Computed values

ordered Cd₀.₅Zn₀.₅Se(11-20) slab (P3m1, No. 156), slab thickness = 6.2 Å
functional: DFT (PBEsol)
VBM depth below vacuum: 5.86 eV

ordered ZnSe₀.₅Te₀.₅(11-20) slab (P3m1, No. 156), slab thickness = 6.2 Å
functional: HSEsol
VBM depth below vacuum: 6.22 eV

Janus PtSSe (P3m1), sheet, 1 layer
functional: DFT-LDA
remark: doubtful
VBM depth below vacuum: 6.53 eV

rutile germanium dioxide(001) slab (P4₂/mnm, No. 136), slab thickness = 5.8 Å
functional: DFT (PBEsol)
VBM depth below vacuum: 7.83 eV

AgPAsI(110) slab (Pmm2, No. 25), slab thickness = 5.5 Å
functional: DFT (PBEsol)
VBM depth below vacuum: 4.82 eV

Li₄AuCuSb₂ (lithium gold copper antimonide) (R3m, No. 160), (11-20) facet, slab thickness = 11.3 Å
functional: DFT (PBEsol)
VBM depth below vacuum: 3.65 eV

RbTlO (rubidium thallium oxide) (P4/nmm, No. 129), (100) facet, slab thickness = 7.6 Å
functional: HSE06@PBE
VBM depth below vacuum: 4.14 eV

SnZnSe₂ (tin zinc selenide) (R3m, No. 160), 2D form, N = 3 layers
functional: PBE+D3(BJ)
remark: doubtful
VBM depth below vacuum: 4.01 eV

cubic aluminum arsenide(110) slab, slab thickness = 10.1 Å
functional: HSE06@PBE
VBM depth below vacuum: 5.73 eV
experiment: AlAs (F-43m): ionisation energy = 6 eV

Ge₄SSe₂Te, 2D form
functional: DFT (PBE)
VBM depth below vacuum: 4.48 eV

ScY₂AlO₆ (scandium yttrium aluminum oxide) (P-6m2, No. 187), (11-20) facet, slab thickness = 5.3 Å
functional: r2SCAN+D3(BJ)
VBM depth below vacuum: 5.03 eV

H₂Al₂SO₃, neutral O vacancy (site 3 of 3) in a sheet, 32-atom supercell
functional: HSE06@PBE
remark: doubtful
VBM depth below vacuum: 3.69 eV

InAlPSb(11-20) slab (R3m, No. 160), slab thickness = 10.5 Å
functional: r2SCAN meta-GGA
VBM depth below vacuum: 4.89 eV

WMoSe₂Te₂ (Pm, No. 6), 2D form, N = 2 layers
functional: PBE+D3(BJ)
remark: doubtful
VBM depth below vacuum: 4.85 eV

Al₂NP(11-20) slab (R3m, No. 160), slab thickness = 5.2 Å
functional: HSE06 hybrid DFT
VBM depth below vacuum: 5.71 eV

magnesium telluride, thin (10-10)-oriented layer, ~7 Å thick, outermost Te replaced by S
functional: r2SCAN meta-GGA
VBM depth below vacuum: 5.62 eV

ordered Hf₀.₅Zr₀.₅S₂(100) slab (I-4m2, No. 119), slab thickness = 5.1 Å
functional: r2SCAN meta-GGA
VBM depth below vacuum: 6.52 eV

rhombohedral CsGeBr3 (R3m), (11-20) surface, 16.0 Å film
functional: DFT (PBE)
VBM depth below vacuum: 5.57 eV

wurtzite tin carbide(11-20) slab, hydrogen-terminated film, 8.9 Å thick
functional: DFT (PBE)
VBM depth below vacuum: 4.65 eV

AlBN₂, thin (11-20)-oriented layer, film thickness ~7 Å, {110}-oriented with respect to the parent cubic axes, Sc in place of the outermost Al
functional: HSE03
VBM depth below vacuum: 3.53 eV

Hf₂Pt₂SeS₇, 2D form
functional: DFT (PBEsol)
remark: doubtful
VBM depth below vacuum: 6.03 eV

ordered CdS₀.₅Se₀.₅(10-10) slab (P6₃mc, No. 186), slab thickness = 7.3 Å
functional: HSE06@PBE
VBM depth below vacuum: 6.28 eV

Ba₃GaN₃ (barium gallium nitride) (P6₃/m, No. 176), (0001) facet, slab thickness = 14.2 Å
functional: vdW-DF-C09
VBM depth below vacuum: 2.31 eV

ordered Cd₀.₅Zn₀.₅O, thin (11-20)-oriented layer, ≈8-Å-thick layer with the outermost Cd substituted by Hg, indices in the ordered crystal's lattice basis
functional: r2SCAN meta-GGA
VBM depth below vacuum: 6.30 eV

h-magnesium oxide(11-20) slab (P6₃/mmc, No. 194), slab thickness = 10.5 Å
functional: LAK
VBM depth below vacuum: 5.63 eV
experiment: MgO (Fm-3m): ionisation energy = 6.7 eV (MIES)

NbSe₂Br₂ (P-1, No. 2), 2D form, 1L
functional: HSE06 hybrid DFT
VBM depth below vacuum: 5.87 eV

ordered GeTe₀.₅Se₀.₅(11-20) slab (R3m, No. 160), slab thickness = 6.1 Å
functional: DFT (PBE)
VBM depth below vacuum: 4.89 eV

wurtzite zinc oxide(10-10) slab, slab thickness = 8.5 Å
functional: PBE+D4
VBM depth below vacuum: 5.90 eV
experiment: ionisation energy = 7.82 eV ((10-10) face)

rock-salt calcium oxide(001) slab, slab thickness = 19.4 Å
functional: DFT (PBE)
VBM depth below vacuum: 4.07 eV

BiSc₃Se₂Te₄, 2D form
functional: DFT-LDA
remark: doubtful
VBM depth below vacuum: 5.94 eV

LiOH (P4/nmm), sheet, 2 layers
functional: DFT-LDA
VBM depth below vacuum: 5.06 eV

h-tungsten trioxide(11-20) slab (P6/mmm, No. 191), slab thickness = 12.3 Å
functional: DFT (PBE)
VBM depth below vacuum: 6.47 eV